First-principles data

At the PBEsol level, rhombohedral InAl4P4As [R3m] (ε_[1-100] = -1%, uniaxial) shows a theoretical Eg of 1.01 eV.

At the HSE06 level, tetragonal Y4CuZn [P4/mmm] shows a theoretical Eg of 0.00 eV.

At the PBEsol level, orthorhombic RhAl3 [Cmcm] shows a theoretical Eg of 0.00 eV.

According to HSE06, triclinic Mg4SbAs7 [P1] has a theoretical Eg of 1.56 eV.

At the r2SCAN0 level, orthorhombic MgCdHgS3 [Imm2] shows a theoretical Eg of 2.92 eV.

At the HISS+SOC level, tetragonal Au2ZnGeTe4 [I-4] shows a theoretical Eg of 0.20 eV.

According to HSE12, tetragonal RuPt [P4/nmm] has a theoretical Eg of 0.00 eV.

At the HSE06+D3(BJ) level, trigonal Ge3Ga3Sb3SeS2 [P31m] (ε_[11-20] = -1%, uniaxial) shows a theoretical Eg of 0.74 eV.

At the r2SCAN+SOC level, trigonal Ti2CN4 [P-3m1] shows a theoretical Eg of 1.13 eV.

According to PBEsol, tetragonal KRbH2F4 [I422] (at 8 GPa) has a theoretical Eg of 7.58 eV.

Measurements on ZrSSe (P-3m1) find a band gap of 1.46 eV (single crystal, n-type, approximate). At the PBE0 level, trigonal ZrSSe [P3m1] shows a theoretical Eg of 1.99 eV.

At the PBEsol level, triclinic In3GaAl2P2As4 [P1] shows a theoretical Eg of 0.75 eV.

According to TPSS, L12 Ni3Pd [Pm-3m] has a theoretical Eg of 0.00 eV.

At the HSE06 level, Ca2PdO4 [Cmmm] shows a theoretical Eg of 2.90 eV.

According to PBEsol, Ta3MoN4 [P-6m2] has a theoretical Eg of 0.00 eV.

At the B1WC level, MgCdTeS [Pm] (+1.8% shear strain between [001] and [010]) shows a theoretical Eg of 2.00 eV.

According to HISS+SOC, cubic Ba2LuPO6 [Fm-3m] (ε_biax = +1.6% in the (001) plane) has a theoretical Eg of 6.96 eV.

According to HSE06, tetragonal ZrMn2As2 [I4/mmm] has a theoretical Eg of 0.00 eV.

According to r2SCAN, LiLuS2 [R-3m] has a theoretical Eg of 2.40 eV.

At the PBEsol+SOC level, tetragonal VRu2Zn [P4/mmm] (at 16 GPa) shows a theoretical Eg of 0.00 eV.

According to WC, tetragonal Cs2YbCl4 [I4/mmm] has a theoretical Eg of 0.56 eV.

According to r2SCAN0+SOC, PbBe7S5Se3 [P3m1] has a theoretical Eg of 0.92 eV.

According to LC-ωPBE, trigonal Zn3Se2Te [P3m1] has a theoretical Eg of 6.10 eV.

At the LDA level, orthorhombic WMoO4 [Cmmm] (ε_[001] = -1.5%, uniaxial) shows a theoretical Eg of 0.00 eV.

When unstrained Si (Ia-3) is measured, the band gap is 0.03 eV (far-infrared transmission). At the SCC-DFTB (tight binding) level, BC8 Si (ε_biax = -3% in the (001) plane) shows a theoretical Eg of 0.00 eV.

At the HSE06 level, tetragonal Rb2CuF5 [P4/mmm] (remark: not the ground state) shows a theoretical Eg of 2.30 eV.

According to HSE12s, monoclinic Ti4SiSn [C2/m] (same cell size and shape as Ti4AlSn) has a theoretical Eg of 0.00 eV.

At the HSE06 level, monoclinic In2Al5N4As3 [Cm] shows a theoretical Eg of 0.00 eV.

At the SCAN level, tetragonal GaAl2PAs2 [I-4m2] shows a theoretical Eg of 1.67 eV.

At the LDA level, Heusler MnFe2Si (ε_[001] = +1.5%, uniaxial) shows a theoretical Eg of 0.00 eV.

According to HSE06, Y7ScO4 [C2] has a theoretical Eg of 0.00 eV.

At the HSE06 level, orthorhombic TiW2Ru [Immm] shows a theoretical Eg of 0.00 eV.